First-principles data

Within rSCAN, ZnLa (Pm-3m, #221) is found to have a bulk modulus of 49 GPa.
Within mBJ, AlY2N3 (Immm, #71) is found to have a CBM effective mass of 0.38 m_e.
Within LDA, ReTe2 (Pa-3, #205) (remark: doubtful) is found to have an electronic DOS in a window of about ±0.4 eV centered on the Fermi energy of 1.026 states/eV per atom.
PdNi (R-3m, #166) was studied in PBE, where its electronic DOS in a window of about ±0.2 eV centered on the Fermi energy equals 1.622 states/eV per atom, its mean magnitude of the group velocity on the Fermi surface equals 2.780 10⁵ m/s, its spin polarization around the Fermi energy equals -77.63 % and its largest local magnetic moment (spin contribution) equals 0.807 μB.
ordered Mo0.75W0.25Se2 (Imm2, #44) was studied in PBE+D3(BJ), where its length of lattice vector a equals 3.279 angstrom, its unit-cell parameter b equals 25.47 angstrom, its cell parameter along the c axis equals 5.680 angstrom, its density equals 7.723 g cm⁻³, its nearest-neighbor distance averaged over all atoms equals 2.529 angstrom and its smallest first-neighbour distance of selenium equals 2.528 angstrom.
Within PET-OMat-S (machine-learned potential), SnCd2Se2Te (P3m1, #156) is found to have an average volume per atom of 26.7 Å^3/atom.
WNbSSe3 (P3m1, #156) (biaxially strained by -1% in the (0001) plane) was studied in r2SCAN+D3(BJ), where its electronic DOS in a window of about ±0.2 eV centered on the Fermi energy equals 0.463 states/eV per atom, its elastic strain energy equals 3.266 meV atom⁻¹ and its average of the two in-plane principal stresses (tension taken as positive) equals -2.384 GPa.
Within PBE, Ce3Sn (Pm-3m) is found to have a magnetic moment per atom of 0.52 μ_B/atom.
Within r2SCAN, Sn3MgO4 (P4mm, #99) is found to have a CBM effective mass of 0.49 m_e.
YGa2AlN4 (Pm) was studied in PBEsol, where its directionally averaged hole effective mass (harmonic mean) equals 2.829 m_e.
Li2PdO2 (Immm) (-2.25% uniaxial strain along [010], other dimensions held) was studied in PBEsol, where its nearest-neighbor distance averaged over all atoms equals 1.920 angstrom, its smallest first-neighbour distance of lithium equals 1.894 angstrom and its distance from lithium to the furthest atom in its first coordination sphere equals 2.037 angstrom.
Co3Cu2 (C2/m) was studied in PBE, where its magnetic moment per atom equals 0.97 μ_B/atom.
Cr2FeTe4 (Fd-3m, #227) was studied in MACE-MPA-0 (machine-learned potential) (remark: without LO-TO splitting), where its ω_max(Γ) equals 241 cm-1.
Within PBEsol, Ga (Cmce, #64) (+1% axial strain in the [010] direction) is found to have an average volume per atom of 19.5 Å^3/atom. When unstrained Ga (Cmce) is measured, the volume is 19.59 Å³/atom (diffraction).
PdReSe2Te2 (Pm) was studied in r2SCAN+rVV10 (remark: doubtful: the average over energy may be far from the value at the Fermi level itself, and can even change the other way), where its electronic DOS in a window of about ±0.2 eV centered on the Fermi energy equals 0.461 states/eV per atom.
Ti2SnPbO6 (P4/mmm, #123) was studied in SevenNet-0 (machine-learned potential), where its average volume per atom equals 12.4 Å^3/atom.